Simulation summary

Task: estimate the GGA-PBEsol result for In₃Al₃Sb₄As₂ in Cm.
Answer: volume per atom 29.5 Å3/atom

Task: estimate the r²SCAN+D3(BJ) result for TiMo₂TaS₈ in Pmm2.
Answer: unit-cell parameter a 3.239 angstrom, b 12.16 angstrom and cell parameter along the c axis 5.655 angstrom

Q: What does LAK give for a neutral In vacancy (site 1 of 3) in In3GaP4 in Cm (32-atom cell) (remark: doubtful: the moment doesn't fit the electron count, so bands are partly filled on this k-mesh)?
A: The net spin magnetisation per cell is 1.518 μ_B and the max. atomic spin moment m_s is 0.273 μ_B.

Task: estimate the r²SCAN result for a neutral C vacancy (site 1 of 4) in GeSi4C4Sn in Cm (30-atom cell, from the pure elements).
Answer: E_f 1.37 eV

Q: What does PET-MAD-S 1.6 (machine-learned potential) give for ZrSn₃GeC₃ in R3m?
A: The volume per atom is 18.9 Å3/atom.

Task: estimate the GLLB-SC result for Bi2SeSI2 in Pmc21.
Answer: conduction-band effective mass 0.39 m_0

Task: estimate the LAK result for Pd₂Pt₂SiGe₃ in Pm.
Answer: calculated E_gap 0.00 eV

Q: What does GGA-PBE give for the (010) surface of Sc2Nb2AuAg in Cm (4.5 Å film)?
A: The γ_surf is 1.54 J/m2.

Q: What does BLYP give for Al₂NP in P3m1 (remark: doubtful)?
A: The G_H is 59.32 GPa, the modulus of elasticity (Hill average) is 147.9 GPa, the C11 is 166.5 GPa, the C12 is 64.20 GPa, the C13 is 45.60 GPa and the C33 is 238.0 GPa.

Q: What does GGA-PBE give for NbB₂ in Cmmm?
A: The calculated E_gap is 0.00 eV.
When NbB2 (AlB2 type, P6/mmm) is measured, the band gap is 0 eV (a metal, no gap).

Q: What does rev-vdW-DF2 give for an ultrathin sheet of Fe₂PCl in P4mm (1-layer)?
A: The magnetic moment is 1.13 Bohr magnetons per atom.

Task: estimate the MEAM (force field) result for B2 FeCo in Pm-3m.
Answer: volume per atom 11.7 Å3/atom
In experiments on it, the volume is 11.66 Å³/atom (diffraction).